DFT results

| crystal | symmetry | system | method | result | experiment |
|---|---|---|---|---|---|
| Fe5S4 | #87 | - | HSE06 | magnetic moment per atom 2.0 μB/atom | - |
| Mg2RuGa3 | R-3m | -3% biaxial strain in the (0001) plane, other dimensions held | HSE06 | lowest optical phonon frequency at Γ (imaginary shown as negative) 56.66 cm-1 | - |
| CuHg2AlS4 | I-42m | - | SOGGA11-X | calculated minimum direct band gap 3.409 eV | - |
| PrPdSn | #189 | - | PBEsol | magnetic moment per atom 0.7 μB/atom | - |
| Sc2PdAg | Immm | - | HSE06 | calculated band gap 0.0 eV | - |
| InGaAlP3 | #186 | - | HSE06 | calculated band gap 1.8 eV | - |
| Ta3Tl | #123 | at 1.5 gigapascals | PET-OMat-S (machine-learned potential) | lowest optical phonon frequency at Γ (imaginary shown as negative) 107.8 cm-1 | - |
| NiB | I41/amd | - | TPSS | ΔH_f -0.3 eV/atom | NiB (Cmcm): formation enthalpy -0.2384 eV/atom (quoted from thermochemical reference data) |
| Sc2HfRu3Si3 | Amm2 | - | PBEsol | ΔH_f -1.0 eV/atom | - |
| Cd3Hg2S4Te | #44 | - | HSE06 | calculated minimum direct band gap 0.711 eV | - |
| defect zincblende Si3P4 | - | - | evGW0@r²SCAN | calculated minimum direct band gap 1.171 eV | - |
| SrYAg2 | #123 | - | PBEsol | bulk resistivity at room temperature 20 micro-ohm cm | - |